Relaxed structures from a DFT study of Au on Ga's site in GaN (P63mc)

They can include metastable forms, forms that only their symmetry keeps from distorting, and reference structures, such as a clean host or a free molecule. Many lattices were held, and may come from another functional.

A supercell with the defect (1 Au, 35 Ga and 36 N atoms, charge -2), relaxed in r2SCAN:
72
Lattice="9.567 0 0 4.7835 8.2853 0 0 0 10.3854" pbc="T T T"
Au 9.836 1.686 0.272
N 3.198 1.839 1.968
N 6.367 1.844 1.963
N 4.78 4.606 1.958
N 7.966 4.613 1.963
N 11.156 4.608 1.967
N 6.385 7.359 1.968
N 9.569 7.364 1.956
N 12.75 7.368 1.967
N 9.508 1.877 2.378
Ga 1.578 0.931 2.594
Ga 4.782 0.92 2.589
Ga 7.929 0.911 2.645
Ga 3.18 3.681 2.586
Ga 6.38 3.682 2.59
Ga 9.554 3.726 2.645
Ga 7.973 6.448 2.59
Ga 11.163 6.444 2.59
Ga 4.781 6.454 2.586
N 4.788 0.914 4.548
N 3.19 3.689 4.544
N 6.376 3.685 4.55
N 4.779 6.441 4.544
N 7.981 6.445 4.548
N 1.622 0.906 4.582
N 7.932 0.899 4.609
N 9.566 3.729 4.609
N 11.158 6.447 4.552
Ga 9.562 1.845 5.144
Ga 3.201 1.844 5.184
Ga 6.364 1.844 5.215
Ga 4.783 4.604 5.196
Ga 7.964 4.615 5.215
Ga 11.169 4.614 5.213
Ga 6.382 7.354 5.184
Ga 9.568 7.365 5.209
Ga 12.751 7.354 5.213
N 9.568 1.841 7.109
N 3.218 1.858 7.116
N 6.366 1.853 7.148
N 7.957 4.608 7.148
N 11.18 4.61 7.148
N 6.379 7.332 7.117
N 12.76 7.346 7.147
N 4.786 4.602 7.15
N 9.569 7.364 7.165
Ga 1.605 0.915 7.714
Ga 4.785 0.928 7.824
Ga 7.98 0.924 7.799
Ga 3.19 3.68 7.797
Ga 6.381 3.681 7.806
Ga 9.569 3.676 7.799
Ga 4.787 6.446 7.797
Ga 7.968 6.44 7.824
Ga 11.17 6.44 7.83
N 1.86 0.769 9.554
N 7.828 0.842 9.664
N 3.197 3.686 9.749
N 9.564 3.848 9.664
N 4.785 6.437 9.749
N 4.796 0.932 9.768
N 6.375 3.685 9.758
N 7.969 6.428 9.768
N 11.177 6.436 9.773
Ga 3.179 1.836 10.379
Ga 6.412 1.828 10.377
Ga 4.784 4.604 10.382
Ga 8.001 4.581 10.377
Ga 11.133 4.579 10.378
Ga 6.378 7.378 10.379
Ga 9.571 7.363 10.369
Ga 12.763 7.402 10.378

A supercell with the defect (1 Au, 95 Ga and 96 N atoms, charge -2), relaxed in r2SCAN:
192
Lattice="12.756 0 0 6.378 11.047 0 0 0 15.5782" pbc="T T T"
Ga 6.385 1.842 0.003
Ga 7.978 4.601 -0.001
Ga 9.571 7.36 0.003
Ga 15.946 7.365 0.001
Au 13.024 1.687 0.249
N 3.203 1.837 1.966
N 6.375 1.845 1.965
N 9.547 1.843 1.961
N 4.778 4.603 1.96
N 7.969 4.604 1.962
N 11.149 4.618 1.961
N 14.347 4.611 1.966
N 6.374 7.368 1.96
N 9.561 7.364 1.965
N 12.754 7.364 1.958
N 15.946 7.363 1.964
N 7.982 10.115 1.966
N 11.162 10.125 1.957
N 14.349 10.127 1.958
N 17.53 10.124 1.966
N 12.7 1.873 2.366
Ga 1.58 0.928 2.589
Ga 4.782 0.92 2.595
Ga 7.966 0.923 2.591
Ga 11.119 0.912 2.634
Ga 3.175 3.675 2.59
Ga 6.374 3.683 2.592
Ga 9.571 3.679 2.593
Ga 12.742 3.723 2.634
Ga 4.782 6.444 2.592
Ga 7.969 6.446 2.592
Ga 11.156 6.447 2.591
Ga 14.351 6.443 2.591
Ga 6.376 9.22 2.59
Ga 9.566 9.206 2.595
Ga 12.755 9.205 2.585
Ga 15.945 9.204 2.591
N 12.757 9.206 4.549
N 1.621 0.906 4.586
N 4.789 0.92 4.558
N 7.964 0.921 4.556
N 11.121 0.901 4.61
N 3.188 3.684 4.557
N 6.377 3.685 4.553
N 9.565 3.685 4.56
N 12.753 3.729 4.61
N 4.783 6.445 4.553
N 7.971 6.446 4.553
N 11.158 6.453 4.556
N 14.352 6.452 4.556
N 6.376 9.207 4.557
N 9.571 9.203 4.558
N 15.94 9.202 4.556
Ga 12.753 1.844 5.133
Ga 3.192 1.839 5.195
Ga 6.376 1.842 5.19
Ga 9.553 1.843 5.208
Ga 4.782 4.604 5.187
Ga 7.971 4.605 5.189
Ga 11.154 4.615 5.208
Ga 14.354 4.614 5.205
Ga 6.377 7.367 5.187
Ga 9.566 7.367 5.19
Ga 12.756 7.367 5.189
Ga 15.944 7.366 5.19
Ga 7.976 10.127 5.195
Ga 11.163 10.126 5.188
Ga 14.349 10.127 5.189
Ga 17.532 10.119 5.205
N 6.378 1.843 7.147
N 12.753 1.842 7.124
N 4.787 4.605 7.145
N 7.967 4.605 7.146
N 6.377 7.359 7.145
N 9.565 7.363 7.147
N 12.755 7.366 7.148
N 15.945 7.364 7.148
N 11.164 10.124 7.146
N 14.348 10.125 7.148
N 3.196 1.844 7.153
N 9.555 1.845 7.161
N 11.151 4.609 7.161
N 14.356 4.61 7.159
N 7.973 10.118 7.153
N 17.536 10.116 7.159
Ga 1.588 0.924 7.77
Ga 4.786 0.918 7.786
Ga 7.968 0.918 7.794
Ga 11.164 0.923 7.772
Ga 3.193 3.685 7.785
Ga 6.377 3.682 7.79
Ga 9.56 3.685 7.792
Ga 12.754 3.677 7.772
Ga 4.783 6.444 7.79
Ga 7.971 6.444 7.79
Ga 11.16 6.447 7.794
Ga 14.35 6.447 7.794
Ga 6.376 9.2 7.785
Ga 9.569 9.204 7.786
Ga 12.756 9.205 7.795
Ga 15.941 9.203 7.794
N 1.598 0.919 9.725
N 4.794 0.916 9.735
N 7.97 0.917 9.743
N 11.161 0.919 9.726
N 3.197 3.69 9.73
N 6.38 3.682 9.744
N 9.563 3.686 9.738
N 12.757 3.685 9.726
N 4.784 6.445 9.744
N 7.974 6.444 9.744
N 11.165 6.449 9.743
N 14.351 6.45 9.744
N 6.376 9.197 9.73
N 9.577 9.201 9.735
N 12.758 9.205 9.75
N 15.941 9.203 9.744
Ga 3.198 1.846 10.362
Ga 6.381 1.84 10.394
Ga 9.569 1.842 10.38
Ga 12.755 1.843 10.376
Ga 4.785 4.603 10.391
Ga 7.975 4.603 10.394
Ga 11.162 4.602 10.38
Ga 14.353 4.602 10.378
Ga 6.379 7.365 10.391
Ga 9.571 7.365 10.394
Ga 12.758 7.364 10.399
Ga 15.945 7.365 10.396
Ga 7.974 10.118 10.362
Ga 11.163 10.127 10.395
Ga 14.353 10.127 10.399
Ga 17.542 10.126 10.378
N 6.381 1.84 12.342
N 9.56 1.848 12.315
N 12.758 1.839 12.312
N 3.213 1.855 12.293
N 4.788 4.604 12.341
N 7.971 4.603 12.344
N 11.151 4.603 12.315
N 14.362 4.604 12.314
N 6.378 7.358 12.341
N 9.569 7.361 12.342
N 12.757 7.361 12.349
N 15.945 7.364 12.345
N 7.972 10.097 12.293
N 11.16 10.126 12.346
N 14.354 10.126 12.349
N 17.544 10.114 12.314
Ga 1.61 0.911 12.914
Ga 4.778 0.926 12.996
Ga 7.985 0.926 12.997
Ga 11.163 0.92 12.993
Ga 3.184 3.677 12.977
Ga 6.379 3.679 12.988
Ga 9.575 3.677 12.983
Ga 12.756 3.68 12.993
Ga 4.783 6.444 12.988
Ga 7.975 6.443 12.988
Ga 11.162 6.429 12.997
Ga 14.352 6.43 12.999
Ga 6.379 9.211 12.977
Ga 9.559 9.207 12.996
Ga 12.757 9.204 12.995
Ga 15.957 9.21 12.999
N 1.881 0.756 14.751
N 10.991 0.831 14.854
N 4.821 0.927 14.944
N 7.952 0.927 14.945
N 3.198 3.688 14.931
N 6.379 3.688 14.943
N 9.561 3.687 14.938
N 12.749 3.877 14.854
N 4.789 6.442 14.942
N 7.969 6.442 14.943
N 11.147 6.46 14.945
N 14.371 6.458 14.948
N 6.378 9.197 14.931
N 9.581 9.171 14.944
N 12.76 9.205 14.946
N 15.944 9.183 14.948
Ga 3.186 1.839 15.571
Ga 9.589 1.833 15.569
Ga 4.779 4.601 15.575
Ga 11.181 4.59 15.569
Ga 14.327 4.582 15.571
Ga 6.378 7.371 15.575
Ga 12.758 7.353 15.568
Ga 7.973 10.132 15.571
Ga 11.155 10.131 15.567
Ga 14.363 10.132 15.568
Ga 17.547 10.159 15.571

A supercell with the defect (1 Au, 35 Ga and 36 N atoms, charge -2), relaxed in HSE06 with r2SCAN's correction to the forces for the k-mesh:
72
Lattice="9.5511 0 0 4.7755 8.2715 0 0 0 10.3603" pbc="T T T"
Au 9.613 1.812 0.203
N 4.775 4.591 1.949
N 9.551 7.348 1.947
N 3.187 1.83 1.957
N 6.364 1.832 1.955
N 7.959 4.595 1.957
N 11.141 4.595 1.957
N 6.372 7.346 1.956
N 12.73 7.348 1.957
N 9.542 1.839 2.374
Ga 1.6 0.91 2.613
Ga 4.776 0.915 2.575
Ga 7.943 0.907 2.621
Ga 3.176 3.669 2.575
Ga 6.374 3.668 2.576
Ga 9.549 3.691 2.622
Ga 4.775 6.438 2.575
Ga 7.96 6.43 2.576
Ga 11.143 6.429 2.576
N 4.782 0.914 4.532
N 3.192 3.679 4.53
N 6.37 3.678 4.531
N 4.781 6.43 4.53
N 7.97 6.436 4.532
N 11.145 6.436 4.533
N 1.633 0.898 4.585
N 7.927 0.898 4.589
N 9.557 3.72 4.589
Ga 9.556 1.839 5.125
Ga 3.202 1.84 5.182
Ga 6.36 1.84 5.188
Ga 4.781 4.595 5.177
Ga 7.957 4.606 5.188
Ga 11.156 4.606 5.188
Ga 6.378 7.341 5.183
Ga 12.735 7.341 5.188
Ga 9.557 7.353 5.188
N 3.205 1.848 7.111
N 6.35 1.847 7.117
N 9.552 1.833 7.089
N 4.776 4.59 7.128
N 7.939 4.6 7.117
N 11.164 4.6 7.118
N 6.366 7.323 7.112
N 9.552 7.348 7.141
N 12.738 7.325 7.118
Ga 1.596 0.913 7.739
Ga 4.777 0.922 7.801
Ga 7.961 0.915 7.754
Ga 3.183 3.671 7.774
Ga 6.37 3.671 7.776
Ga 9.551 3.672 7.753
Ga 4.777 6.431 7.774
Ga 7.954 6.426 7.801
Ga 11.15 6.425 7.802
N 1.811 0.797 9.588
N 7.778 0.813 9.608
N 9.553 3.892 9.607
N 4.784 0.932 9.74
N 3.195 3.679 9.723
N 6.368 3.68 9.725
N 4.782 6.427 9.723
N 7.956 6.425 9.741
N 11.161 6.426 9.742
Ga 3.168 1.828 10.347
Ga 6.398 1.827 10.346
Ga 7.987 4.579 10.347
Ga 11.124 4.577 10.347
Ga 6.371 7.376 10.346
Ga 9.557 7.352 10.337
Ga 12.744 7.381 10.347
Ga 4.781 4.595 10.351

A supercell with the defect (1 Au, 35 Ga and 36 N atoms, charge -2), relaxed in PBEsol with r2SCAN's correction to the forces for the k-mesh:
72
Lattice="9.5416 0 0 4.7708 8.2633 0 0 0 10.3637" pbc="T T T"
Au 9.775 1.711 0.244
N 4.764 4.589 1.948
N 9.54 7.341 1.946
N 3.185 1.83 1.957
N 6.348 1.835 1.952
N 7.942 4.595 1.952
N 11.124 4.593 1.957
N 6.364 7.337 1.957
N 12.713 7.344 1.956
N 9.488 1.862 2.357
Ga 1.574 0.923 2.584
Ga 4.766 0.914 2.578
Ga 7.91 0.905 2.63
Ga 3.168 3.667 2.576
Ga 6.361 3.668 2.58
Ga 9.528 3.708 2.63
Ga 4.765 6.433 2.576
Ga 7.949 6.427 2.578
Ga 11.13 6.424 2.58
N 4.778 0.914 4.532
N 3.185 3.68 4.528
N 6.362 3.676 4.534
N 4.77 6.425 4.529
N 7.963 6.43 4.532
N 11.132 6.431 4.536
N 1.622 0.904 4.567
N 7.915 0.899 4.591
N 9.544 3.72 4.591
Ga 9.541 1.841 5.127
Ga 3.196 1.84 5.17
Ga 6.351 1.841 5.198
Ga 4.773 4.593 5.18
Ga 7.946 4.604 5.198
Ga 11.142 4.604 5.196
Ga 6.368 7.336 5.17
Ga 9.546 7.347 5.193
Ga 12.72 7.336 5.196
N 3.205 1.849 7.099
N 6.346 1.844 7.127
N 9.54 1.833 7.087
N 4.77 4.586 7.129
N 7.933 4.592 7.127
N 11.147 4.594 7.126
N 6.358 7.31 7.099
N 9.541 7.341 7.144
N 12.723 7.323 7.127
Ga 1.597 0.91 7.699
Ga 4.769 0.922 7.804
Ga 7.956 0.918 7.775
Ga 3.178 3.667 7.776
Ga 6.361 3.668 7.785
Ga 9.54 3.663 7.774
Ga 4.771 6.425 7.776
Ga 7.944 6.42 7.804
Ga 11.136 6.42 7.81
N 1.844 0.775 9.539
N 7.816 0.844 9.638
N 9.54 3.835 9.638
N 4.785 0.933 9.743
N 3.191 3.678 9.723
N 6.361 3.677 9.731
N 4.774 6.421 9.722
N 7.95 6.414 9.742
N 11.15 6.42 9.748
Ga 9.547 7.346 10.342
Ga 3.167 1.834 10.353
Ga 6.397 1.826 10.351
Ga 4.774 4.592 10.355
Ga 7.981 4.571 10.351
Ga 11.107 4.567 10.353
Ga 6.359 7.364 10.353
Ga 12.734 7.385 10.352
